First-principles data

B1 CaS | DFT-PBEsol | lattice constant a: 5.639 Å | density: 2.673 g/cm³ | mean distance to the nearest neighbour: 2.819 Å | mean distance from Ca to its 6 nearest neighbours: 2.819 Å; vs lab value: a = 5.69 Å (powder, X-ray diffraction), density 2.59 g/cm³ (cubic, 298 K)
rock-salt AgBr | DFT (r2SCAN) | volume: 24.2 Å³/atom; vs lab value: volume 24.07 Å³/atom (diffraction)
ZrMoNb2N4 [P-6m2] | PET-OMAD-S (machine-learned potential) | elastic constant C44: 156.6 GPa | Poisson's ratio (Hill average): 0.279 | longitudinal speed of sound in a polycrystal: 7.591 km/s | transverse speed of sound in a polycrystal: 4.200 km/s | elastic Debye temperature: 635.0 K
zinc-blende CdSe [F-43m], -1.6% uniaxial strain along [001] | MACE-MPA-0 (machine-learned potential) | volume: 30.2 Å³/atom; vs lab value: unstrained CdSe (P63mc): volume 28.05 Å³/atom (diffraction)